Computed values

Crystal & Symmetry & Case & measured & Method & Remark & Result \\
\hline
Co$_4$Pt$_3$Pd & No. 123 & Fe$_{Pt}$ center (site 2 of 2), dopant: Fe, 16.7% & - & r²SCAN & - & density of states within about 0.4 eV of the Fermi level 0.774 states/eV per atom; spin polarisation near the Fermi level -64.38 %; net spin moment of the cell 21.86 μB; largest spin moment on one atom 3.129 μB \\
Ca$_3$Cu$_7$Zn$_2$ & No. 12 & - & - & DFT-LDA & - & density of states within about 0.4 eV of the Fermi level 0.469 states/eV per atom \\
Li$_2$IrBr$_6$ & No. 148 & - & - & DFT-LDA & - & density of states within about 0.4 eV of the Fermi level 0.650 states/eV per atom \\
Sc$_3$Zr$_3$MnAs$_2$ & No. 157 & Mn$_{Sc}^{0}$ center, 27-atom simulation cell & - & HSE12s & - & density of states within about 0.4 eV of the Fermi level 0.638 states/eV per atom; spin polarisation near the Fermi level 25.98 %; net spin moment of the cell 8.928 μB; largest spin moment on one atom 4.465 μB \\
Hf$_5$TaC$_4$N$_2$ & No. 164 & Na$_{Hf}$ center (site 3 of 3), substituted fraction x = 1/15 & - & r²SCAN & - & density of states within about 0.4 eV of the Fermi level 0.180 states/eV per atom \\
ordered Ta$_{0.5}$Nb$_{0.5}$C & No. 160 & P$_{C}$ center (site 3 of 8), dopant: P, 12.5% & - & GGA-PBEsol & - & density of states within about 0.4 eV of the Fermi level 0.365 states/eV per atom \\
Ca$_3$Pt$_4$Zn$_7$ & No. 2 & - & - & HSE & - & density of states within about 0.4 eV of the Fermi level 0.320 states/eV per atom \\
Sc$_4$CNO$_2$ & No. 139 & Bi$_{Sc}$ center (next to 1 C, 1 N and 4 O), substituted fraction x = 1/16 & - & r²SCAN & - & density of states within about 0.4 eV of the Fermi level 0.234 states/eV per atom \\
palladium ditelluride & No. 164 & Be$_{Pd}$ center, substituted fraction x = 1/9 & - & r2SCAN+SOC & - & density of states within about 0.4 eV of the Fermi level 0.447 states/eV per atom \\
UCo$_2$Ge$_2$ & No. 65 & - & - & GGA-PBEsol & - & density of states within about 0.4 eV of the Fermi level 1.637 states/eV per atom; spin polarisation near the Fermi level 8.03 %; largest spin moment on one atom 1.508 μB \\
tetragonal spinel ZnV$_2$O$_4$ & - & - & ordered moment 0.65 μB (for V, 1.8 K, neutron powder diffraction) & DFT-LDA & not the ground state & density of states within about 0.4 eV of the Fermi level 0.678 states/eV per atom; spin polarisation near the Fermi level 74.33 %; largest spin moment on one atom 1.939 μB \\
Ca$_2$Rh$_3$P & No. 166 & - & - & r2SCAN+SOC & - & density of states within about 0.4 eV of the Fermi level 0.470 states/eV per atom \\
YUO$_4$ & No. 141 & Pa$_{U}$ center, substituted fraction x = 1/4 & - & LDA+U & doubtful & density of states within about 0.4 eV of the Fermi level 0.007 states/eV per atom \\
La$_2$FeCo$_3$As$_2$N$_2$ & No. 8 & - & - & GGA-PBEsol & - & density of states within about 0.4 eV of the Fermi level 0.815 states/eV per atom; spin polarisation near the Fermi level 0.51 %; largest spin moment on one atom 0.720 μB; energy of mixing from LaCo2AsN and LaFe2AsN in the Cmcm structure 0.830 meV/atom \\
CoPtSe$_4$ & - & ultrathin sheet & - & r2SCAN+rVV10 & - & density of states within about 0.4 eV of the Fermi level 0.697 states/eV per atom \\
ZrGaAl$_2$ & No. 139 & - & - & GGA-PBEsol & - & density of states within about 0.4 eV of the Fermi level 0.329 states/eV per atom \\
Ag2Sn3GeTe6 & P-1 & neutral O interstitial, 36-atom cell & - & HISS & - & density of states within about 0.4 eV of the Fermi level 0.275 states/eV per atom \\
SrHgPb & Cmc21 & Ta substituting for Sr, 1 in 8 & - & r²SCAN & - & density of states within about 0.4 eV of the Fermi level 0.370 states/eV per atom \\
Ru9Ir5 & P3m1 & Cu substituting for Ir (site 2 of 5), 20% Cu & - & GGA-PBEsol & - & density of states within about 0.4 eV of the Fermi level 0.847 states/eV per atom \\
Zr4Ru & P-1 & - & - & GGA-PBEsol & - & density of states within about 0.4 eV of the Fermi level 1.060 states/eV per atom; shear modulus (Hill average) 49.49 GPa; Young's modulus (Hill average) 130.5 GPa; Poisson's ratio (Hill average) 0.318; longitudinal speed of sound in a polycrystal 4.891 km/s; transverse speed of sound in a polycrystal 2.525 km/s \\
GeSi$_8$C$_3$ & No. 25 & v$_{C}^{0}$ center (next to 2 C), 48-atom simulation cell & - & HSE & - & density of states within about 0.4 eV of the Fermi level 0.201 states/eV per atom \\
Mg$_4$La$_2$AuAg & No. 38 & Al$_{Mg}$ center (next to 2 Ag, 1 Au, 5 La and 4 Mg), substituted fraction x = 1/16 & - & mBEEF & - & density of states within about 0.4 eV of the Fermi level 0.620 states/eV per atom \\
FeV2O4 & Fd-3m & Ti substituting for V, 1 in 8 & - & GGA-PBEsol & - & density of states within about 0.4 eV of the Fermi level 0.764 states/eV per atom; spin polarisation near the Fermi level -78.16 %; net spin moment of the cell 1.445 μB; largest spin moment on one atom 3.125 μB \\
Mg$_2$Sc$_3$Cu & No. 123 & Ag$_{Mg}$ center, substituted fraction x = 1/8 & - & GGA-PBEsol & - & density of states within about 0.4 eV of the Fermi level 1.026 states/eV per atom \\